DFT results

formula  space group  system  theory  remark  net spin moment [Bohr magnetons per atom]  measured
Mg2Cu5O7  Imm2, orthorhombic  -  r²SCAN  -  0.36  -
TiVPtS6  Cm, monoclinic  (010) in-plane biaxial strain of -3%, no out-of-plane cell relaxation  HSE06+D3(BJ)  -  0.11  -
CoPt3Ni4  Imm2, orthorhombic  biaxially strained by -1% in the (100) plane  HISS  doubtful: the cells may be in different spin or electronic states, so their differences needn't come from the stated change  0.84  -
FeCoB2  Amm2  -  optB86b-vdW  -  0.16  -
LaCoNb2O7Br  P4/mmm, tetragonal  biaxially strained by -0.75% in the (001) plane  TASK  -  0.25  -
Mg3HfTi2Ag6  Cmmm, orthorhombic  +2% axial strain along [100] at fixed cross-section  HSE  -  0.28  -
ZnMoF6  P4/mmm, tetragonal  P4/mmm-type order, 67% pairs of dissimilar atoms  TASK  -  0.25  -
full-Heusler ZrCo2Ga  Fm-3m  -  GGA-PBEsol  -  0.25  -
europium diselenide  P4/nmm, tetragonal  in the LaSe2 lattice  HSEsol  -  2.07  unstrained EuSe2 (tetragonal, I4/mcm): saturation moment per atom = 2.333 μB (single crystal, in a saturating field, 2 K, isothermal magnetisation)
FePt2Mn6  C2/m, monoclinic  in the FePt2Ni6 lattice  GGA-PBEsol  doubtful  0.37  -
pentavanadium octasulfide  C2/m, monoclinic  biaxially strained by +1% in the (100) plane  r²SCAN  -  0.69  -
CrPt  Pmma, orthorhombic  biaxially strained by -3% in the (001) plane  BEEF-vdW  -  0.00  -
LiFeI4  P2/m, monoclinic  ferromagnetic (010) planes stacked antiferromagnetically  HSE  -  0.00  -
WMn4Al  F-43m, cubic  -  HSE  doubtful  2.21  -
BaSrLuFeO6  F-43m, cubic  -  WC  -  0.30  -
Co2Ti3O8  C2/m, monoclinic  -  r²SCAN  -  0.46  -
SrRuO3  I4/mcm  +2.4% biaxial strain in the (100) plane  GGA-PBEsol  -  0.35  unstrained SrRuO3 (perovskite): saturation moment per atom = 0.32 μB (approximate, ground state)
OsHBr2Cl4  C2/m, monoclinic  biaxially strained by -3% in the (100) plane  TASK  -  0.38  -
RuInO4  P21/c  +1.5% biaxial strain in the (001) plane  GGA-PBEsol  -  0.17  -
TaCo4Si5  P4/mmm, tetragonal  in the TaCo4Al5 lattice  GGA-PBEsol  -  0.16  -
VAu4  C2/m  -  DFT-LDA  -  0.00  VAu4 (Ni4Mo type, I4/m): saturation moment per atom = 0.184 μB
CuS2O7  P-1  -  mBJ  -  0.10  -
BaYFeNiO5  P4mm, tetragonal  -  DFT-LDA  doubtful  0.35  -
Mn3Pt7  C2/m, monoclinic  ferromagnetic (010) planes stacked antiferromagnetically  GGA-PBEsol  -  0.00  -